First-principles data

Task: estimate the GGA-PBE result for tetragonal Na4CoO4 (P-421c).
Answer: largest atomic moment 2.82 μB, magnetisation 0.00 T and lead of parallel spins over the best other order -12 meV per magnetic atom

Task: estimate the r2SCAN+rVV10 result for monoclinic FeVF6 (P2/c).
Answer: largest atomic moment 3.95 μB, magnetisation 0.00 T and lead of parallel spins over the best other order -101 meV per magnetic atom

Q: What does GGA-PBE give for orthorhombic CrMnAs2 (Pmc21)?
A: The largest atomic moment is 2.16 μB, the magnetisation is 0.78 T, the size of the spin polarisation at Fermi level is 40 % and the lead of parallel spins over the best other order is 4 meV per magnetic atom.

Task: estimate the r2SCAN+U+rVV10 result for orthorhombic ZnMnCl4 (Cmcm).
Answer: largest atomic moment 4.46 μB, magnetisation 0.00 T and lead of parallel spins over the best other order -2 meV per magnetic atom

Q: What does r²SCAN give for NpTc2 (R-3m)?
A: The largest atomic moment is 3.30 μB, the magnetisation is 0.61 T, the size of the spin polarisation at Fermi level is 18 % and the lead of parallel spins over the best other order is 10 meV per magnetic atom.

Task: estimate the GGA-PBE result for BiMnO3 (Pnma).
Answer: largest atomic moment 3.12 μB, magnetisation 0.00 T and lead of parallel spins over the best other order -18 meV per magnetic atom
Experimentally, BiMnO3 (monoclinic distorted perovskite, C2/c) has a saturation moment per atom of 0.784 μB (magnetization). Experimentally, BiMnO3 (monoclinic perovskite, C2) has an ordered moment of 3.2 μB (for Mn, 20 K, neutron powder diffraction).

Task: estimate the r²SCAN result for cubic FeRhTe (F-43m).
Answer: largest atomic moment 3.44 μB, magnetisation 0.00 T and lead of parallel spins over the best other order -53 meV per magnetic atom

Task: estimate the r2SCANh result for orthorhombic potassium ferrate(V) (Pnma).
Answer: largest atomic moment 2.14 μB, magnetisation 0.00 T and lead of parallel spins over the best other order -1 meV per magnetic atom

Task: estimate the r²SCAN result for BiMnRuO6 (P-31c).
Answer: largest atomic moment 2.44 μB, magnetisation 0.00 T and lead of parallel spins over the best other order -92.5 meV per magnetic atom

Task: estimate the GGA-PBE result for Mn2Co3Sb2 (R3m).
Answer: largest atomic moment 3.40 μB, magnetisation 1.02 T, size of the spin polarisation at Fermi level 100 % and lead of parallel spins over the best other order 84 meV per magnetic atom
Experiment gives Co1.5MnSb (alloy, L2_1/C1_b) a saturation moment per atom of 1.4 μB.

Q: What does r2SCAN+rVV10 give for LiCuO2 (R-3m)?
A: The largest atomic moment is 1.01 μB, the magnetisation is 0.00 T and the lead of parallel spins over the best other order is -13 meV per magnetic atom.

Task: estimate the r²SCAN result for orthorhombic Mg5Mn2O8 (Immm) (remark: the magnetic order is undecided).
Answer: largest atomic moment 4.12 μB, magnetisation 0.00 T and lead of parallel spins over the best other order -25 meV per magnetic atom

Q: What does r²SCAN give for tetragonal molybdenum iron boride (P4/mbm)?
A: The largest atomic moment is 2.55 μB, the magnetisation is 0.00 T, the size of the spin polarisation at Fermi level is 0.0 % and the lead of parallel spins over the best other order is -88 meV per magnetic atom.

Q: What does r²SCAN give for tetragonal Co3Pt (I4/mmm)?
A: The largest atomic moment is 2.11 μB, the magnetisation is 1.49 T, the size of the spin polarisation at Fermi level is 71 % and the lead of parallel spins over the best other order is 141 meV per magnetic atom.
As measured, Co3Pt (phase not stated) has a saturation magnetisation of 1.382 T.

Q: What does r²SCAN give for MgV8O9 (C2/m)?
A: The largest atomic moment is 2.10 μB, the magnetisation is 0.00 T and the lead of parallel spins over the best other order is -406 meV per magnetic atom.

Q: What does r2SCAN+U give for MgFeMo2O8 (C2/c)?
A: The largest atomic moment is 3.41 μB, the magnetisation is 0.00 T and the lead of parallel spins over the best other order is -4 meV per magnetic atom.